Relaxed structures from a DFT study of Nb on Be's site in BeO (P63mc)

They can include metastable forms and reference structures, such as a clean host or a free molecule. Learned potentials proposed many of the starting structures, and made any amorphous part.

A periodic cell (Be51NbO52, charge -5), relaxed in r2SCAN with forces of up to 0.27 eV/Å left:
104
Lattice="6.7271 6.991 0 -2.6908 9.3213 0 4.0363 2.3303 8.741" pbc="T T T"
Be 5.34 6.111 0.006
Be 1.402 3.517 0.129
Be 5.323 10.519 0.127
O 0.014 6.179 1.637
O -1.349 8.495 1.649
O 1.344 8.541 1.638
O 1.39 3.884 1.748
O 4.051 3.885 1.687
O 2.717 6.229 1.665
O 5.378 6.189 1.68
O 4.034 8.547 1.686
O -0.01 10.853 1.679
O 2.661 10.883 1.66
O 5.339 10.875 1.744
O 4.031 13.203 1.652
O 6.72 8.524 1.8
Be 1.329 10.092 2.147
Be 2.701 3.083 2.205
Be 1.363 5.435 2.169
Be 4.035 5.427 2.218
Be 0.009 7.738 2.153
Be 2.7 7.778 2.157
Be 5.39 7.778 2.182
Be -1.368 10.089 2.166
Be 4.015 10.094 2.193
Be 6.727 10.071 2.185
Be 2.695 12.419 2.182
Be 5.385 12.419 2.163
Be 4.035 14.746 2.196
O 2.684 3.08 3.826
O 1.354 5.458 3.835
O 0.008 7.766 3.783
O 2.695 7.78 3.811
O 5.374 7.765 3.843
O 8.071 7.751 3.816
O 1.344 10.085 3.802
O 4.036 10.092 3.834
O 2.711 12.399 3.809
O 5.375 12.434 3.814
O 4.027 14.751 3.833
O 4.035 5.408 3.876
O 6.726 10.122 3.857
Be 4.04 3.808 4.42
Be 1.35 3.912 4.378
Be 2.688 6.233 4.403
Be 5.387 6.224 4.414
Be 1.332 8.535 4.352
Be 4.044 8.543 4.378
Be 6.743 8.556 4.362
Be -0.012 10.84 4.364
Be 2.69 10.84 4.366
Be 5.385 10.892 4.381
Be 4.038 13.21 4.387
Be 6.714 13.22 4.41
Be 5.383 15.53 4.409
O 4.038 3.476 5.931
O 6.582 13.292 5.949
O 5.451 15.598 5.948
O 2.698 6.369 5.975
O 5.403 6.358 5.987
O 1.323 8.555 5.96
O 4.075 8.571 5.984
O 6.782 8.612 5.984
O 2.724 10.734 5.97
O 5.386 10.897 6.012
O 8.098 10.887 5.977
O 3.98 13.162 5.977
O 6.701 17.771 5.963
Be 8.061 7.706 6.542
Be 9.353 9.99 6.516
Be 1.322 10.068 6.532
Be 2.74 12.293 6.523
Be 6.659 14.756 6.512
Be 2.652 7.859 6.567
Be 5.465 7.856 6.578
Be 4.075 10.071 6.579
Be 6.766 10.176 6.58
Be 5.378 12.501 6.567
Be 4.045 5.872 6.812
Be 6.065 5.148 6.858
Be 8.731 12.181 6.861
O 5.522 8.013 8.128
O 2.625 8.054 8.112
O 9.157 9.761 8.098
O 2.904 12.055 8.099
Nb 4.019 4.158 8.181
O 6.895 5.524 8.212
O 8.055 7.718 8.213
O 4.111 10.038 8.214
O 6.751 10.206 8.196
O 5.357 12.461 8.193
O 7.899 12.61 8.197
O 6.72 14.818 8.201
O 8.024 17.082 8.196
O 4.038 6.278 8.354
Be 4.085 8.439 8.66
Be 6.783 8.643 8.693
Be 2.731 10.71 8.725
Be 5.4 10.919 8.686
Be 8.328 11.01 8.728
Be 3.746 13.296 8.732
Be 6.626 13.271 8.68
Be 8.056 15.548 8.7
Be 5.416 15.564 8.721

A periodic cell (Be51NbO52, charge -4, atomic moments summing to 0.7 μB), relaxed in r2SCAN with forces of up to 0.19 eV/Å left:
104
Lattice="6.7271 6.991 0 -2.6908 9.3213 0 4.0363 2.3303 8.741" pbc="T T T"
Be 5.339 6.101 0.003
Be 1.433 4.029 0.076
Be 5.323 10.513 0.124
O 0.009 6.193 1.643
O -1.348 8.503 1.647
O 1.349 8.545 1.641
O 4.021 13.206 1.648
O 1.382 3.925 1.714
O 4.036 3.883 1.673
O 2.721 6.238 1.672
O 5.381 6.196 1.672
O 4.043 8.552 1.68
O -0.009 10.854 1.655
O 2.663 10.883 1.66
O 5.343 10.88 1.735
O 6.751 8.557 1.774
Be 2.688 3.094 2.185
Be 4.04 5.43 2.22
Be 1.36 5.465 2.208
Be 0.005 7.751 2.167
Be 2.711 7.787 2.169
Be 5.407 7.792 2.169
Be -1.364 10.087 2.17
Be 1.337 10.093 2.166
Be 4.019 10.097 2.198
Be 6.725 10.096 2.189
Be 2.688 12.421 2.18
Be 5.375 12.425 2.165
Be 4.033 14.749 2.193
O 2.67 3.078 3.807
O 1.353 5.463 3.841
O 8.066 7.75 3.816
O 0.006 7.769 3.791
O 2.699 7.784 3.819
O 5.382 7.771 3.835
O 1.344 10.087 3.806
O 4.038 10.091 3.839
O 2.706 12.399 3.805
O 5.372 12.435 3.812
O 4.026 14.751 3.829
O 4.036 5.406 3.876
O 6.727 10.124 3.854
Be 4.032 3.8 4.41
Be 1.348 3.911 4.376
Be 2.69 6.233 4.402
Be 5.388 6.225 4.398
Be 1.332 8.534 4.361
Be 4.049 8.542 4.382
Be 6.741 8.556 4.364
Be -0.017 10.838 4.359
Be 2.691 10.843 4.37
Be 5.383 10.895 4.378
Be 4.034 13.208 4.375
Be 6.711 13.222 4.412
Be 5.376 15.526 4.415
O 4.024 3.443 5.92
O 2.696 6.356 5.977
O 5.4 6.357 5.984
O 1.321 8.548 5.971
O 4.082 8.561 6.007
O 6.764 8.603 6.002
O 2.727 10.732 5.981
O 5.386 10.898 6.015
O 8.092 10.873 5.974
O 3.982 13.158 5.973
O 6.587 13.284 5.951
O 5.427 15.579 5.965
O 6.689 17.752 5.96
Be 8.055 7.696 6.54
Be 9.342 9.968 6.502
Be 1.32 10.063 6.53
Be 2.737 12.294 6.516
Be 5.387 12.491 6.543
Be 6.655 14.748 6.51
Be 2.647 7.844 6.579
Be 5.456 7.843 6.568
Be 4.075 10.071 6.573
Be 6.763 10.169 6.577
Be 6.045 5.125 6.808
Be 4.034 5.831 6.768
Be 8.717 12.163 6.851
O 2.623 8.027 8.135
O 9.162 9.758 8.088
O 2.961 12.095 8.118
Nb 4.025 4.143 8.17
O 8.038 7.69 8.217
O 5.533 7.911 8.206
O 4.119 10.027 8.214
O 6.732 10.172 8.193
O 5.371 12.463 8.204
O 7.9 12.593 8.194
O 6.687 14.808 8.202
O 8.036 17.089 8.194
O 6.75 5.457 8.264
O 4.042 6.221 8.326
Be 4.047 8.48 8.692
Be 6.808 8.651 8.718
Be 2.734 10.731 8.73
Be 5.412 10.895 8.704
Be 8.351 11.016 8.734
Be 3.974 13.168 8.731
Be 6.653 13.271 8.697
Be 5.364 15.523 8.714
Be 8.045 15.549 8.705

A periodic cell (Be51NbO52, charge -2, atomic moments summing to 0.7 μB), relaxed in r2SCAN with forces of up to 0.33 eV/Å left:
104
Lattice="6.7271 6.991 0 -2.6908 9.3213 0 4.0363 2.3303 8.741" pbc="T T T"
Be 5.313 6.109 0.019
Be 2.741 6.291 0.003
Be 4.084 8.56 0.012
Be 1.294 13.157 0.003
Be 1.416 4.067 0.081
Be 5.304 11.024 0.08
O -1.362 8.537 1.643
O 1.335 8.549 1.649
O -0.013 10.864 1.641
O 1.373 3.932 1.699
O 4.019 3.873 1.663
O -0.003 6.22 1.657
O 2.707 6.24 1.674
O 5.369 6.203 1.672
O 4.034 8.556 1.665
O 2.675 10.877 1.652
O 5.35 10.924 1.703
O 4.012 13.224 1.655
O 6.729 8.595 1.77
Be 2.679 3.097 2.197
Be 4.029 5.431 2.218
Be 1.35 5.473 2.221
Be -0.012 7.777 2.186
Be 2.696 7.788 2.188
Be 5.4 7.796 2.17
Be -1.379 10.112 2.174
Be 1.334 10.098 2.175
Be 4.03 10.106 2.185
Be 6.722 10.121 2.198
Be 2.682 12.421 2.181
Be 5.371 12.457 2.208
Be 4.02 14.768 2.192
O 2.667 3.082 3.817
O 1.346 5.464 3.847
O -0.012 7.781 3.822
O 2.687 7.787 3.829
O 5.37 7.768 3.843
O 8.056 7.751 3.833
O 1.338 10.091 3.813
O 4.044 10.088 3.828
O 2.709 12.399 3.8
O 5.376 12.439 3.829
O 4.02 14.758 3.833
O 4.027 5.409 3.869
O 6.719 10.125 3.852
Be 4.039 3.807 4.399
Be 1.339 3.906 4.373
Be 2.683 6.231 4.391
Be 5.364 6.217 4.386
Be 1.327 8.543 4.366
Be 4.039 8.543 4.378
Be 6.724 8.557 4.363
Be -0.021 10.849 4.367
Be 2.693 10.841 4.353
Be 5.38 10.889 4.375
Be 4.033 13.202 4.358
Be 6.719 13.219 4.426
Be 5.361 15.53 4.383
O 4.079 3.49 5.922
O 2.696 6.342 5.984
O 5.402 6.287 6.008
O 1.305 8.546 6.002
O 4.052 8.543 6.028
O 6.738 8.58 6.017
O 2.728 10.744 5.974
O 5.379 10.882 6.019
O 8.075 10.864 5.976
O 4.025 13.192 5.974
O 6.625 13.267 5.981
O 5.324 15.521 6.022
O 6.682 17.753 5.979
Be 9.361 10.02 6.526
Be 1.317 10.081 6.529
Be 2.775 12.299 6.461
Be 5.416 12.456 6.533
Be 6.688 14.722 6.537
Be 8.044 7.729 6.56
Be 2.641 7.827 6.567
Be 5.418 7.821 6.566
Be 4.06 10.069 6.563
Be 6.745 10.146 6.562
Be 3.964 14.727 6.554
Be 4.027 5.766 6.722
Be 8.714 12.13 6.807
O 9.088 9.784 8.118
O 2.953 12.184 8.084
Nb 3.983 4.103 8.183
O 6.654 5.397 8.221
O 8.011 7.662 8.223
O 2.59 7.907 8.214
O 5.481 7.906 8.218
O 4.067 10.041 8.215
O 6.702 10.161 8.211
O 5.412 12.439 8.202
O 6.68 14.772 8.211
O 8.038 17.099 8.196
O 4.049 6.123 8.287
O 8.04 12.509 8.253
Be 4.044 8.537 8.737
Be 2.714 10.797 8.732
Be 5.379 10.884 8.728
Be 4.056 13.144 8.73
Be 6.712 13.22 8.711
Be 8.007 15.58 8.737

A periodic cell (Be51NbO52, charge -2, atomic moments summing to 2.2 μB), relaxed in r2SCAN with forces of up to 0.25 eV/Å left:
104
Lattice="6.7271 6.991 0 -2.6908 9.3213 0 4.0363 2.3303 8.741" pbc="T T T"
Be 5.322 6.092 0.012
Be 2.747 6.294 0.001
Be 4.052 8.578 0
Be 1.327 13.167 0.006
Be 1.468 4.04 0.061
Be 5.349 10.95 0.054
O -1.362 8.54 1.643
O 1.332 8.553 1.647
O -0.015 10.873 1.649
O 1.381 3.926 1.701
O 4.029 3.878 1.673
O 0.002 6.218 1.655
O 2.711 6.241 1.674
O 5.365 6.203 1.67
O 4.023 8.554 1.666
O 2.672 10.887 1.663
O 5.362 10.919 1.697
O 4.017 13.22 1.658
O 6.705 8.582 1.766
Be 2.687 3.101 2.202
Be 4.028 5.43 2.221
Be 1.353 5.469 2.212
Be -0.01 7.776 2.178
Be 2.688 7.789 2.188
Be 5.378 7.787 2.187
Be -1.379 10.112 2.164
Be 1.332 10.103 2.171
Be 4.031 10.108 2.177
Be 6.722 10.121 2.194
Be 2.684 12.426 2.194
Be 5.375 12.453 2.198
Be 4.022 14.766 2.187
O 2.677 3.088 3.836
O 1.342 5.462 3.844
O -0.013 7.782 3.816
O 2.684 7.786 3.829
O 5.364 7.76 3.85
O 8.054 7.755 3.823
O 1.338 10.091 3.813
O 4.042 10.089 3.829
O 6.719 10.122 3.848
O 2.699 12.408 3.825
O 5.373 12.436 3.827
O 4.021 14.759 3.83
O 4.023 5.412 3.875
Be -0.019 10.844 4.349
Be 4.037 3.826 4.422
Be 1.333 3.91 4.37
Be 2.673 6.234 4.387
Be 5.365 6.21 4.393
Be 1.326 8.543 4.363
Be 4.035 8.542 4.381
Be 6.722 8.555 4.362
Be 2.692 10.845 4.354
Be 5.378 10.889 4.375
Be 4.036 13.205 4.365
Be 6.714 13.22 4.421
Be 5.365 15.532 4.373
O 4.074 3.578 5.995
O 5.388 6.244 6.018
O 2.684 6.337 5.983
O 4.051 8.539 6.029
O 1.309 8.551 5.999
O 6.737 8.571 6.013
O 2.718 10.763 5.976
O 5.373 10.883 6.019
O 8.067 10.859 5.974
O 4.025 13.197 5.982
O 6.621 13.271 5.977
O 5.334 15.529 6.007
O 6.689 17.762 5.963
Be 9.324 9.98 6.493
Be 1.324 10.081 6.531
Be 2.779 12.305 6.498
Be 5.416 12.461 6.547
Be 6.697 14.724 6.537
Be 8.045 7.725 6.559
Be 2.641 7.826 6.569
Be 5.417 7.805 6.576
Be 4.057 10.071 6.566
Be 6.73 10.143 6.561
Be 3.997 14.735 6.554
Be 3.979 5.744 6.712
Be 8.666 12.145 6.827
O 9.053 9.748 8.086
O 2.99 12.189 8.088
O 6.733 5.431 8.205
O 8.022 7.662 8.218
O 2.612 7.88 8.208
O 5.5 7.915 8.214
O 4.067 10.038 8.21
O 6.695 10.168 8.208
O 5.408 12.451 8.209
O 7.991 12.526 8.249
O 6.701 14.781 8.209
O 8.05 17.087 8.19
Nb 3.894 4.074 8.253
O 4.129 6.127 8.252
Be 4.057 8.528 8.732
Be 2.72 10.809 8.724
Be 5.371 10.896 8.723
Be 4.028 13.179 8.719
Be 6.695 13.237 8.721
Be 8.033 15.561 8.737

A periodic cell (Be51NbO52, charge -3), relaxed in r2SCAN with forces of up to 0.11 eV/Å left:
104
Lattice="6.7271 6.991 0 -2.6908 9.3213 0 4.0363 2.3303 8.741" pbc="T T T"
Be 5.725 6.571 0.213
Be -1.67 8.888 0.207
Nb 0.011 1.654 0.466
O 1.346 3.857 1.648
O 5.394 10.866 1.647
O 4.013 3.834 1.651
O 0.018 6.157 1.651
O 2.685 6.194 1.653
O 1.348 8.51 1.662
O 3.965 8.54 1.672
O 0.101 10.845 1.69
O 2.723 10.857 1.654
O 4.027 13.172 1.657
O 5.32 6.065 1.773
O -1.283 8.376 1.776
Be 5.353 7.689 2.112
Be -1.297 10.001 2.103
Be 2.692 3.049 2.18
Be 1.36 5.42 2.158
Be 3.999 5.371 2.189
Be 0.039 7.699 2.2
Be 2.68 7.749 2.182
Be 1.386 10.059 2.186
Be 4.051 10.068 2.187
Be 2.682 12.406 2.168
Be 5.375 12.426 2.166
Be 4.035 14.719 2.225
O 6.726 8.675 2.411
Be 6.727 10.246 2.382
O 2.672 3.082 3.835
O 1.355 5.446 3.814
O 2.679 7.759 3.838
O 1.38 10.062 3.829
O 4.06 10.09 3.84
O 2.685 12.408 3.822
O 5.374 12.442 3.821
O 3.997 5.394 3.852
O 0.038 7.721 3.865
O 5.29 7.695 3.909
O 8.159 7.677 3.902
O 4.036 14.737 3.858
O 6.718 10.27 3.98
Be 6.731 8.523 4.143
Be 1.36 3.922 4.404
Be 4.02 3.859 4.362
Be 2.68 6.217 4.354
Be 5.369 6.19 4.364
Be 1.351 8.526 4.388
Be 4.033 8.521 4.39
Be 0.01 10.823 4.369
Be 2.699 10.84 4.36
Be 5.356 10.914 4.438
Be 4.039 13.207 4.351
Be 6.733 13.19 4.378
Be 5.407 15.503 4.388
O 4.04 3.888 5.985
O 2.661 6.24 5.972
O 5.414 6.21 5.986
O 1.338 8.543 6.027
O 4.023 8.539 6.03
O 6.733 8.562 5.99
O 2.687 10.836 5.965
O 8.067 10.917 5.994
O 4.069 13.211 5.955
O 6.726 13.2 6.02
O 5.396 15.509 6.024
O 6.743 17.839 5.98
O 5.353 10.898 6.053
Be 2.668 3.082 6.48
Be 4.039 5.482 6.48
Be 5.411 7.786 6.53
Be 6.727 10.092 6.546
Be 2.723 12.4 6.46
Be 4.048 14.747 6.537
Be 2.684 7.785 6.566
Be 8.065 7.777 6.579
Be 1.339 10.115 6.592
Be 4.018 10.1 6.623
Be 5.374 12.434 6.587
Be 8.074 12.437 6.551
Be 6.725 14.76 6.57
O 4.023 5.762 8.002
O 9.203 10.026 7.979
O 2.918 12.334 7.954
O 6.732 5.421 8.173
O 7.975 7.697 8.169
O 2.653 7.824 8.208
O 5.404 7.797 8.193
O 4.12 10.043 8.195
O 6.715 10.113 8.198
O 5.423 12.435 8.217
O 8.07 12.461 8.184
O 6.724 14.759 8.211
O 8.061 17.088 8.2
Be 5.392 6.243 8.657
Be 6.762 8.543 8.701
Be 4.047 8.574 8.716
Be 5.363 10.853 8.724
Be 8.103 10.861 8.707
Be 3.973 13.185 8.729
Be 6.73 13.207 8.739
Be 9.412 13.256 8.678
Be 5.366 15.556 8.714
Be 8.055 15.594 8.737

A periodic cell (Be51NbO52, charge -3), relaxed in r2SCAN with forces of up to 0.39 eV/Å left:
104
Lattice="6.7271 6.991 0 -2.6908 9.3213 0 4.0363 2.3303 8.741" pbc="T T T"
Be 0.16 10.835 0.035
Be 5.452 10.898 0
Be 4.041 13.112 0.006
Be -1.774 8.767 0.07
O 1.393 3.879 1.644
O 0.009 6.168 1.641
O 2.711 6.182 1.638
Be 5.544 7.714 1.625
O 1.336 8.5 1.648
O 4.005 8.5 1.623
O 2.743 10.818 1.648
O 5.361 6.072 1.706
O -1.36 8.488 1.7
O 0.078 10.836 1.683
O 5.414 10.844 1.652
O 1.366 13.133 1.659
O 4.05 13.132 1.669
O 6.86 8.585 1.842
Be -0.015 7.731 2.146
Be 2.713 3.059 2.178
Be 1.368 5.423 2.153
Be 4.044 5.385 2.18
Be 2.71 7.725 2.17
Be 1.392 10.039 2.178
Be 4.085 10.022 2.175
Be -1.314 10.053 2.196
Be 6.768 10.076 2.197
Be 2.71 12.372 2.192
Be 5.397 12.388 2.185
Be 4.03 14.706 2.203
O 2.689 3.058 3.818
O 1.355 5.421 3.795
O 4.031 5.395 3.829
O 0.013 7.718 3.825
O 2.704 7.728 3.816
O 8.103 7.696 3.849
O 1.384 10.039 3.812
O 4.059 10.054 3.824
O 6.727 10.094 3.841
O 2.692 12.379 3.841
O 5.391 12.391 3.835
O 4.049 14.697 3.848
O 5.397 7.729 3.931
Be 1.329 3.867 4.319
Be 2.703 6.186 4.346
Be 5.404 6.21 4.338
Be 6.723 8.493 4.33
Be 0.017 10.791 4.325
Be 4.028 3.855 4.374
Be 1.363 8.491 4.36
Be 4.085 8.482 4.356
Be 2.712 10.822 4.381
Be 5.387 10.835 4.377
Be 4.032 13.16 4.399
Be 6.736 13.169 4.36
Be 5.391 15.481 4.373
O 8.012 10.886 5.903
O 6.735 17.745 5.913
O 3.946 3.907 5.972
O 2.684 6.21 5.973
O 5.438 6.182 5.987
O 1.351 8.483 5.988
O 4.042 8.493 6.018
O 6.762 8.526 6.015
O 2.701 10.798 5.996
O 5.372 10.841 6.007
O 4.047 13.159 6.013
O 6.74 13.165 6.002
O 5.396 15.467 6.016
Be 9.307 9.96 6.384
Be 4.07 5.496 6.513
Be 5.417 7.745 6.54
Be 8.104 12.384 6.516
Be 2.694 7.747 6.554
Be 8.086 7.71 6.579
Be 4.033 10.046 6.598
Be 1.351 10.071 6.575
Be 6.72 10.07 6.552
Be 5.381 12.386 6.562
Be 4.042 14.685 6.558
Be 6.744 14.71 6.55
Be 2.627 12.292 6.721
O 8.864 9.81 7.843
O 4.135 5.838 8.087
O 6.764 5.378 8.214
O 8.03 7.619 8.192
O 2.677 7.751 8.202
O 5.459 7.793 8.195
O 4.096 9.978 8.167
O 6.621 10.084 8.202
O 3.142 12.262 8.23
O 5.524 12.39 8.203
O 8.17 12.365 8.172
O 6.748 14.657 8.204
O 8.043 16.853 8.162
Nb 3.847 3.768 8.372
Be 5.471 6.273 8.724
Be 4.056 8.529 8.702
Be 6.78 8.521 8.701
Be 9.623 8.605 8.737
Be 5.307 10.818 8.714
Be 7.98 10.786 8.709
Be 6.815 13.133 8.732
Be 5.411 15.479 8.734

A periodic cell (Be51NbO52, charge -3), relaxed in r2SCAN with forces of up to 0.24 eV/Å left:
104
Lattice="6.7271 6.991 0 -2.6908 9.3213 0 4.0363 2.3303 8.741" pbc="T T T"
Be 5.323 6.105 0.015
Be 4.38 8.733 0.033
Be 1.285 13.173 0
Be 1.424 4.084 0.079
Be 5.313 10.624 0.113
O -1.356 8.524 1.647
O 1.339 8.55 1.646
O -0.012 10.861 1.648
O 1.375 3.932 1.7
O 4.012 3.877 1.665
O -0.002 6.21 1.651
O 2.71 6.245 1.672
O 5.371 6.2 1.673
O 4.044 8.564 1.685
O 2.659 10.885 1.663
O 5.346 10.902 1.729
O 4.008 13.215 1.65
O 6.759 8.574 1.797
Be 2.674 3.097 2.199
Be 4.026 5.438 2.215
Be 1.351 5.475 2.213
Be -0.004 7.765 2.173
Be 2.708 7.795 2.168
Be 5.408 7.802 2.168
Be -1.367 10.097 2.183
Be 1.334 10.094 2.175
Be 4.022 10.104 2.2
Be 6.719 10.106 2.196
Be 2.679 12.423 2.18
Be 5.368 12.438 2.175
Be 4.022 14.759 2.185
O 2.667 3.081 3.817
O 1.341 5.464 3.842
O 8.064 7.744 3.841
O -0.014 7.781 3.811
O 2.686 7.787 3.825
O 5.374 7.767 3.847
O 1.336 10.089 3.815
O 4.034 10.092 3.841
O 2.702 12.401 3.804
O 5.368 12.437 3.817
O 4.019 14.755 3.829
O 4.025 5.41 3.868
O 6.722 10.125 3.859
Be 4.033 3.813 4.407
Be 1.338 3.911 4.384
Be 2.676 6.233 4.397
Be 5.364 6.22 4.387
Be 1.326 8.538 4.365
Be 4.037 8.541 4.38
Be 6.728 8.559 4.367
Be -0.019 10.847 4.372
Be 2.687 10.841 4.362
Be 5.378 10.891 4.376
Be 4.03 13.199 4.357
Be 6.707 13.219 4.413
Be 5.36 15.525 4.386
O 4.068 3.495 5.927
O 2.691 6.343 5.978
O 5.408 6.3 6.002
O 1.293 8.544 5.992
O 4.06 8.546 6.019
O 6.745 8.584 6.01
O 2.722 10.742 5.98
O 5.374 10.892 6.014
O 8.079 10.869 5.978
O 4.005 13.193 5.975
O 6.587 13.283 5.958
O 5.315 15.527 6.021
O 6.683 17.749 5.975
Be 9.355 10.018 6.535
Be 1.315 10.072 6.54
Be 2.761 12.296 6.478
Be 5.403 12.458 6.537
Be 6.681 14.724 6.539
Be 8.042 7.736 6.563
Be 2.634 7.822 6.589
Be 5.425 7.832 6.572
Be 4.064 10.066 6.57
Be 6.752 10.16 6.589
Be 3.953 14.73 6.556
Be 4.027 5.806 6.737
Be 8.694 12.148 6.848
O 9.133 9.767 8.104
O 2.951 12.165 8.099
Nb 4.001 4.135 8.176
O 6.647 5.398 8.222
O 8.01 7.672 8.222
O 5.501 7.916 8.216
O 2.603 7.956 8.172
O 4.072 10.04 8.214
O 6.687 10.153 8.186
O 5.376 12.448 8.201
O 7.898 12.583 8.198
O 6.653 14.799 8.208
O 8.036 17.091 8.199
O 4.076 6.164 8.275
Be 4.021 8.508 8.711
Be 6.786 8.664 8.727
Be 2.717 10.777 8.729
Be 5.402 10.877 8.711
Be 4.039 13.137 8.736
Be 6.654 13.253 8.714
Be 8.028 15.55 8.72

A periodic cell (Be51NbO52, charge -3, atomic moments summing to 1.5 μB), relaxed in r2SCAN with forces of up to 0.34 eV/Å left:
104
Lattice="6.7271 6.991 0 -2.6908 9.3213 0 4.0363 2.3303 8.741" pbc="T T T"
Be 5.333 6.09 0.006
Be 4.281 8.704 0.014
Be 1.321 13.19 0.005
Be 1.455 4.041 0.06
Be 5.327 10.546 0.111
O -1.358 8.522 1.645
O 1.335 8.553 1.647
O 1.378 3.923 1.706
O 4.025 3.883 1.677
O 0.001 6.206 1.651
O 2.709 6.242 1.677
O 5.365 6.202 1.672
O 4.02 8.556 1.693
O -0.017 10.87 1.654
O 2.659 10.893 1.671
O 5.345 10.897 1.729
O 4.013 13.214 1.655
O 6.73 8.558 1.772
Be 2.681 3.1 2.2
Be 4.025 5.436 2.221
Be 1.349 5.467 2.207
Be -0.006 7.763 2.167
Be 2.693 7.792 2.178
Be 5.384 7.797 2.176
Be -1.373 10.099 2.164
Be 1.33 10.1 2.168
Be 4.019 10.103 2.197
Be 6.713 10.102 2.185
Be 2.682 12.428 2.193
Be 5.37 12.434 2.17
Be 4.021 14.758 2.183
O 2.673 3.084 3.833
O 1.338 5.463 3.844
O 8.057 7.747 3.825
O -0.016 7.781 3.807
O 2.68 7.786 3.83
O 5.367 7.76 3.849
O 1.337 10.09 3.812
O 4.034 10.091 3.842
O 2.695 12.408 3.827
O 5.367 12.435 3.82
O 4.016 14.757 3.831
O 4.02 5.413 3.88
O 6.72 10.119 3.85
Be -0.021 10.839 4.349
Be 4.031 3.823 4.428
Be 1.332 3.911 4.376
Be 2.667 6.237 4.397
Be 5.361 6.215 4.397
Be 1.323 8.54 4.361
Be 4.035 8.541 4.383
Be 6.724 8.556 4.363
Be 2.688 10.843 4.363
Be 5.378 10.891 4.376
Be 4.032 13.201 4.365
Be 6.703 13.221 4.413
Be 5.361 15.529 4.375
O 4.061 3.55 5.986
O 5.386 6.263 6.018
O 2.676 6.351 5.981
O 4.064 8.547 6.016
O 1.294 8.553 5.985
O 6.744 8.579 6.008
O 2.718 10.754 5.98
O 5.378 10.893 6.017
O 8.079 10.865 5.975
O 4.01 13.197 5.982
O 6.593 13.286 5.959
O 5.32 15.533 6.005
O 6.685 17.75 5.954
Be 9.328 9.969 6.493
Be 1.321 10.074 6.539
Be 2.769 12.299 6.512
Be 6.689 14.729 6.538
Be 8.042 7.73 6.56
Be 2.635 7.841 6.588
Be 5.425 7.821 6.578
Be 4.067 10.069 6.574
Be 6.747 10.16 6.586
Be 5.407 12.467 6.553
Be 3.979 14.737 6.563
Be 3.97 5.809 6.746
Be 8.662 12.165 6.86
O 9.118 9.731 8.065
O 2.993 12.14 8.096
Nb 3.948 4.106 8.213
O 6.741 5.447 8.208
O 8.022 7.68 8.217
O 5.516 7.915 8.209
O 2.627 7.973 8.156
O 4.101 10.034 8.212
O 6.72 10.173 8.199
O 5.379 12.466 8.209
O 7.885 12.603 8.201
O 6.681 14.815 8.206
O 8.046 17.09 8.193
O 4.103 6.17 8.274
Be 4.039 8.501 8.708
Be 6.79 8.657 8.731
Be 2.736 10.772 8.722
Be 5.404 10.898 8.712
Be 3.993 13.177 8.717
Be 6.648 13.275 8.72
Be 8.054 15.547 8.718
